crystal; symmetry; case; experiment; theory; remark; result
ordered Sc₂Mg₀.₇₅Zn₀.₂₅Ga; No. 221; -; -; r2SCAN-L; doubtful: it includes the strain energy of another functional's geometry; ΔE_mix vs. Fm3̄m Sc₂ZnGa and Fm3̄m Sc₂MgGa -1.304 meV/atom
beta-Si3N4; P63/m; Li substituting for Si, 1 in 18; -; r2SCAN meta-GGA; -; substitutional energy 7.49 eV
M'-TaGdO₄; -; Hf atom occupying a Ta lattice site, Hf doping level: 12.5%; -; DFT (PBEsol); -; "cell spin magnetic moment 55 Bohr magnetons; largest atomic spin magnetic moment 6.864 Bohr magnetons"
TiFe₂O₅; No. 15; -; -; PBEsol+DMFT; -; "largest local d moment surviving at long times in the paramagnet 4.673 Bohr magnetons; largest unscreened (instantaneous) d-shell local moment 4.704 Bohr magnetons"
In₂Ti₅Sb; No. 139; neutral vacant Ti site (next to 4 Sb and 8 Ti), 32-site supercell, all Δμ = 0 relative to the elemental phases; -; r2SCAN+SOC; doubtful: it includes the strain energy of another functional's geometry; E_form 1.72 eV
TlCrOsO6; P312; (11-20) surface, 10.2 Å film; -; DFT (PBEsol); -; E_vac − E_CBM 5.62 eV
Tl2O2ClBr; Pmm2; -; -; LAK; -; electron effective mass 0.25 mₑ
MoV (100) surface; No. 129; 12.2 Å thin film; -; MS-B86bl; doubtful: it includes the strain energy of another functional's geometry; surface energy per unit area 3.33 J m⁻²
ordered Sc₀.₂₅In₀.₅Al₀.₂₅N (100) surface; No. 82; 12.0 Å thin film; -; r2SCAN+D3(BJ); -; E_vac − E_CBM 5.03 eV
Bi₂AcLi₂K; No. 164; -; -; r2SCAN-L; doubtful: it includes the strain energy of another functional's geometry; formation energy per atom -0.80 eV per atom
SnZnO₃; No. 30; -; SnZnO3 (R-3): optical gap = 3.7 eV (at an unstated temperature, by optical absorption); HISS; -; calculated energy band gap 3.80 eV
LaYRuPd; F-43m; (110) surface, 4.9 Å film; -; vdW-DF3-opt1; -; work function Φ 3.24 eV
ordered Ag₂Te₀.₅Se₂.₅; No. 87; -; -; DFT (PBEsol); -; cell volume per atom 20.9 Å^3/atom
La4SnSbSe2; P2/m; neutral Sn vacancy, 32-atom cell; -; DFT (PBEsol); -; D(E) averaged from about 0.4 eV below to about 0.4 eV above E_F 0.526 states/eV per atom
CuHfGe₂ (100) surface; No. 129; 5.6 Å thin film; -; r2SCAN meta-GGA; -; "mean nearest-neighbour distance 2.566 Å; film thickness (nucleus to nucleus) 3.821 Å; minimum distance between any two atoms 2.404 Å"
Ag₃SiF₇; No. 8; Sb atom occupying a Si lattice site, 1/4 substitution; -; DFT (PBEsol); doubtful; substitutional energy 5.35 eV
In₃CuLa; No. 42; -; -; DFT (PBEsol); -; Debye temperature from elastic constants 231.3 K
PdAu; -; (100) film, about 9 Å thick ({0001} on the underlying hexagonal axes); -; DFT-LDA; -; D(E) averaged from about 0.2 eV below to about 0.2 eV above E_F 0.812 states/eV per atom
ordered Cs₀.₅Rb₀.₅CdP; No. 164; -; -; r2SCAN+D4+SOC; -; cell volume per atom 31.0 Å^3/atom
Mn2GeI6; -; sheet; -; HSEsol; -; E_vac − E_CBM 2.89 eV
InTa₂Se₂S₂ (100) surface; No. 44; 5.1 Å thin film; -; TM; doubtful; work function Φ 4.37 eV
PdBaO₃ (100) surface; No. 12; 9.7 Å thin film; -; MACE-MPA-0+D3(BJ) (machine-learned potential); -; surface energy per unit area 0.67 J m⁻²
SrPS₄ (001) surface; No. 2; 14.9 Å thin film; -; r2SCAN meta-GGA; -; calculated energy band gap 2.68 eV
IrTiO₄ (110) surface; No. 109; 4.6 Å thin film; -; DFT (PBEsol); -; work function Φ 6.28 eV
CaHOF (100) surface; No. 31; 5.3 Å thin film; -; DFT-LDA; -; calculated energy band gap 3.60 eV
ScVB4; P6/mmm; (11-20) surface, 9.1 Å film; -; OFR2; -; work function Φ 4.47 eV
W₂Si (010) surface; No. 70; 4.2 Å thin film; -; HISS; -; calculated energy band gap 0.00 eV
Zn₂Ag₂TeO₆ (010) surface; No. 12; 4.6 Å thin film; -; mBEEF; -; ionization energy 5.49 eV
Ga₂Mg₄Sr (100) surface; No. 65; 11.3 Å thin film; -; DFT-LDA; -; work function Φ 3.83 eV
SnIn₄; No. 12; -; -; vdW-DF3-opt1; -; D(E) averaged from about 0.4 eV below to about 0.4 eV above E_F 0.474 states/eV per atom
alpha-Rb₂Te; -; -; -; vdW-DF3-opt2; -; calculated direct gap E_g,dir 1.575 eV
CuY₆Se₃S₂ (010) surface; No. 12; 11.9 Å thin film; -; HISS; -; D(E) averaged from about 0.2 eV below to about 0.2 eV above E_F 0.213 states/eV per atom